First-principles data

When NiBa$_{3}$O$_{4}$ (R-3c) (under biaxial strain of -0.5% in the (0001) plane) is calculated with HSE06, the highest spin magnetic moment among all atomic sites is 1.474 Bohr magnetons.

We ran MACE-MPA-0 (machine-learned potential) on SnPb$_{5}$Te$_{6}$ (C2/m) (remark: without LO-TO splitting) and found that its top zone-centre optical mode is 101 1/cm.

We ran HSE06+BSE on Zn$_{4}$CaBaAs$_{4}$ (Cmmm) and found that its median optical transition energy is 3.617 eV.

When YNa$_{2}$KCl$_{6}$ (R3) is calculated with HSE06, the ΔE$_{f}$ is -2.20 eV atom⁻¹.

We ran CAM-B3LYP on tetragonal calcium titanate perovskite (uniaxial strain ∥ [110]: +0.75%) and found that its computed min. direct gap is 6.868 eV. Experiment gives unstrained CaTiO3 (orthorhombic perovskite, Pnma) a smallest direct gap of 3.5 eV (Gamma-Gamma, approximate).

When KFr$_{2}$I$_{3}$ (P-3m1) (ordered P3m1 structure with 17% unlike-atom pairs) is calculated with PBEsol, the computed bandgap is 3.45 eV.

When TaW6Nb (P4/mmm) is calculated with rSCAN, the mean atomic volume is 16.2 Å3/atom.

We ran optPBE-vdW on Cr2TaNbC4 (Imma) (Imma order with 62% unlike pairs) (remark: not the ground state) and found that its D(E) averaged from about 0.4 eV below to about 0.4 eV above E$_{F}$ is 0.571 states/eV per atom, its DOS spin polarization near E$_{F}$ is 39.80 % and its highest spin magnetic moment among all atomic sites is 2.104 Bohr magnetons.

We ran PET-OMAD-S (machine-learned potential) on Ca$_{2}$Sr$_{2}$Sb$_{2}$S (I4/mmm) (shear strain of +6.75% between the [001] and [110] directions) and found that its strain energy E$_{s}$ is 8.699 meV per atom and its τ$_{shear}$ is 1.275 GPa.

When Hf3Co2V2Si5 (Pmm2) is calculated with PBEsol, the D(E) averaged from about 0.4 eV below to about 0.4 eV above E$_{F}$ is 0.775 states/eV per atom, the DOS spin polarization near E$_{F}$ is -2.46 % and the highest spin magnetic moment among all atomic sites is 0.145 Bohr magnetons.

We ran BLYP on SnIrZrLi (F-43m) and found that its C44 is 80.18 GPa, its polycrystalline Poisson's ratio ν (Hill average) is 0.297, its aggregate compressional wave velocity V$_{P}$ is 4.660 km s⁻¹, its transverse elastic wave velocity in the polycrystal is 2.502 km s⁻¹ and its Debye temperature from elastic constants is 318.2 K.

When TiNiSi-type CoMnGe is calculated with PBEsol, the D(E) averaged from about 0.4 eV below to about 0.4 eV above E$_{F}$ is 0.640 states/eV per atom, the DOS spin polarization near E$_{F}$ is -29.63 % and the highest spin magnetic moment among all atomic sites is 3.011 Bohr magnetons. When CoMnGe (Pnma) is measured, the ordered moment is 3.54 μB (for Mn, 1.2 K, neutron powder diffraction).